Within PBEsol, ScGaN$_2$ (P3m1) is found to have a calculated lowest direct band-gap energy E$_{dir}$ of 1.489 eV.
Within LDA, InAlN2 (R3m) is found to have a cell volume per atom of 12.6 A^3/atom.
Zr$_2$HfN$_3$ (P6$_3$/mmc) was studied in PBEsol, where its ρ equals 9.576 g/cc, its average nearest-neighbor distance equals 2.262 Å, its lattice parameter along the a axis equals 3.148 Å and its unit-cell parameter c equals 16.28 Å.
Sn$_2$Mn (I4/mcm) ((100) biaxial strain, ε = -0.75%) was studied in PBEsol, where its cell volume per atom equals 18.5 A^3/atom. Experimentally, unstrained Sn2Mn (I4/mcm) has a volume of 20.13 Å³/atom (diffraction).
AgNbS3 (R3c) was studied in LDA, where its calculated E$_{gap}$ equals 0.21 eV.
Within PET-MAD-S 1.6 (machine-learned potential), LaAlO3 (I4/mcm) (+3% uniaxial strain along [001]) is found to have an energy relative to the unstrained structure of 6.855 meV per atom and a σ$_{uniaxial}$ (tensile > 0) of 6.623 GPa.
Within PBEsol, gamma-TiCu (P4/nmm) is found to have a cell volume per atom of 13.8 A^3/atom. Measurements on it find a volume of 14.22 Å³/atom (diffraction).
Within PBEsol, Cr$_2$W$_2$ZrHf (Imm2) ([010] axis strained uniaxially by -0.8%) is found to have a cell volume per atom of 16.2 A^3/atom.
SnPbLi$_2$Te$_4$ (I$\bar{4}$) was studied in PBEsol (remark: doubtful: the gap is so narrow that the bands may be inverted), where its reciprocal of the direction-averaged inverse hole effective mass equals 0.671 m0.
Within PBE, zincblende MgS is found to have a lattice parameter along the a axis of 5.696 Å, a ρ of 2.026 g/cc and an average nearest-neighbor distance of 2.466 Å. Measurements on it find a = 5.62 Å (zincblende). Measurements on MgS (cubic, Fm-3m) find a density of 2.68 g/cm³ (298 K).
TiSn$_3$S$_4$Se$_4$ (P$\bar{3}$m1) was studied in vdW-DF, where its formation energy per atom equals -0.62 eV/atom.
Within RPBE, In4GaAlAs6 (Cm) is found to have a calculated lowest direct band-gap energy E$_{dir}$ of 0.150 eV.
GeCSe$_4$ (C2) was studied in SevenNet-l3i5 (machine-learned potential), where its formation energy per atom equals 0.21 eV/atom.
NiPS$_3$ (C2/m) ((001) biaxial strain, ε = +1.5%) was studied in LDA+U, where its maximum local spin moment equals 1.513 μ_B. Experimentally, unstrained NiPS3 (C2/m) has an ordered moment of 1.05 μB (for Ni, by neutron diffraction).
Within MS2, rock-salt TlCl (Fm$\bar{3}$m) is found to have a cell volume per atom of 32.6 A^3/atom. As measured, TlCl (Pm-3m) has a volume of 29.68 Å³/atom (diffraction).
Within PBEsol, ZrSi$_2$O$_6$ (C222) (at a pressure of 3 GPa) (remark: doubtful) is found to have a reciprocal of the direction-averaged inverse hole effective mass of 1.797 m0.
CrNbO4 (I-4m2) was studied in LDA, where its near-Fermi-level density of states (DOS, window half-width ≈ 0.2 eV) equals 0.127 states/eV per atom, its spin polarization around the Fermi energy equals 68.54 % and its maximum local spin moment equals 2.686 μ_B.
Within GW (G0W0@PBE), PbSnSeTe (Pmn2$_1$) (at a pressure of 6 GPa) (remark: doubtful: the gap is so narrow that the bands may be crossed or inverted) is found to have a calculated E$_{gap}$ of 0.11 eV.
WSTe (R3m) (ordered, space group R3m, 55% unlike pairs) was studied in PBE+D3(BJ), where its configurational energy relative to the ordered R3m structure containing 40% unlike pairs equals -10.69 meV per atom.
Within PBEsol, epsilon-SnAg$_3$ ((001) biaxial strain, ε = -1.6%) is found to have a lattice parameter along the a axis of 4.711 Å, a b lattice parameter of 5.836 Å, a unit-cell parameter c of 5.216 Å, a ρ of 10.24 g/cc, an average nearest-neighbor distance of 2.901 Å and a shortest Ag–neighbor distance in the first coordination shell of 2.894 Å. Experiment gives SnAg3 (Pmmn) a = 4.78, b = 5.968, c = 5.184 Å (diffraction, on the paper's own axes). Experiment gives unstrained SnAg3 (Cu3Ti type (oP8), Pmmn) a density of 9.93 g/cm³.
Within HSE06@PBE, Li2TaNbO6 (R3) is found to have a calculated E$_{gap}$ of 5.51 eV.
MnS (I$\bar{4}$m2) ((001) biaxial strain, ε = +1%) was studied in PET-OMat-S (machine-learned potential) (remark: doubtful), where its energy relative to the unstrained structure equals 0.760 meV per atom and its average in-plane stress (σ$_{xx}$ + σ$_{yy}$)/2 (tensile > 0) equals 0.506 GPa.
Within PBE, TiTa2Nb2N5 (R3m) (at 12 GPa) is found to have a lattice parameter along the a axis of 3.059 Å, a unit-cell parameter c of 37.72 Å, a ρ of 10.85 g/cc, an average nearest-neighbor distance of 2.154 Å, a shortest N–neighbor distance in the first coordination shell of 2.102 Å and a maximum first-shell bond length around nitrogen of 2.198 Å.
AlGa$_3$As$_4$ (Cm) ((010) biaxial strain, ε = -4.5%) was studied in MACE-MPA-0 (machine-learned potential), where its cell volume per atom equals 22.5 A^3/atom.